Computed values

SrZnTeO5 in C2/c; GGA-PBEsol (remark: without LO-TO splitting); ω_max(Γ) 755 cm-1
Ta8Hg in I4/mmm; r²SCAN+SOC; density of states within about 0.2 eV of the Fermi energy 0.754 states/eV per atom
V4PtZn in P4/mmm; GGA-PBEsol (remark: without LO-TO splitting); ω_max(Γ) 315 cm-1
TaWGeSi3 in P4mm, -1.6% biaxial strain in the (100) plane; GGA-PBEsol; calculated VBM–CBM gap 0.00 eV
MgV2O5 in Cmcm; TASK; magnetization M 0.25 Bohr magnetons per atom
NbIrPb in F-43m; GGA-PBEsol; isotropic Poisson ratio (VRH) 0.349; longitudinal wave velocity of the polycrystalline aggregate 4.359 km s⁻¹; polycrystalline transverse sound velocity 2.098 km s⁻¹; θ_D from the mean sound velocity 257.1 K
Ba3Sb2O8 in R-3m, +2.4% biaxial strain parallel to (0001), zero out-of-plane strain; DSH; calculated smallest direct gap 6.423 eV
Cs3Au2Br in Immm, at 4 GPa; LDA; calculated smallest direct gap 0.773 eV
BaCdIn3 in I4mm; PET-OMAD-S (machine-learned potential); elastic tensor component C44 20.66 GPa; isotropic Poisson ratio (VRH) 0.291; longitudinal wave velocity of the polycrystalline aggregate 3.056 km s⁻¹; polycrystalline transverse sound velocity 1.658 km s⁻¹; θ_D from the mean sound velocity 180.6 K
Ba2Ag2IBr5 in Cm; vdW-DF3-opt2 (remark: doubtful: it includes the strain energy of another functional's geometry); ΔH_mix relative to BaAgI3 (C2/m) and BaAgBr3 (C2/m) 7.434 meV atom⁻¹
Ca2MoO5 in C2, at 9 GPa; HSEsol; min. optical phonon freq. at Γ (imag. as negative) 162.2 cm-1
SrZrPd2 in P4/mmm, -1% biaxial strain parallel to (001); HSE (remark: without LO-TO splitting); ω_max(Γ) 177 cm-1
InAl2As3 in Imm2; HSE; V/N 24.5 Å3/atom
Cd4S2SeTe in R3m; GGA-PBEsol; K_0 52 GPa
BeAuVO4 in I-4; r²SCAN (remark: doubtful); electron band mass 1.21 mₑ
Ag2Al2Se3Te in C2, -3% biaxial strain parallel to (001), zero out-of-plane strain; r²SCAN; ε_∞ (isotropic average) 6.600; orientationally averaged refractive index in the long-wavelength limit 2.569
TiCoCuSn in F-43m; vdW-DF2; V/N 15.6 Å3/atom
MgHg2ZnTe4 in P-4m2; GGA-PBEsol; K_0 42 GPa
MoVB4 in P6/mmm; GGA-PBEsol; K_0 312 GPa
Ge in P42/mnm; r²SCAN; K_0 59 GPa; vs measured: Ge (diamond, Fd-3m): bulk modulus 75 GPa (300 K)
CaZn2GaSi in I4mm, fixed SrZn2GaSi cell; r²SCAN; density of states within about 0.2 eV of the Fermi energy 0.222 states/eV per atom
Hf2Zr2Al3 in P6/mmm; r²SCAN; formation enthalpy -0.47 eV per atom
AgAlSe2 in P3m1, -1.5% biaxial strain parallel to (0001); OFR2; V/N 20.5 Å3/atom; vs measured: unstrained AgAlSe2 (I-42d): volume 23.83 Å³/atom (diffraction)
NbMo7 in I4/mmm; PET-OMat-S (machine-learned potential); V/N 16.1 Å3/atom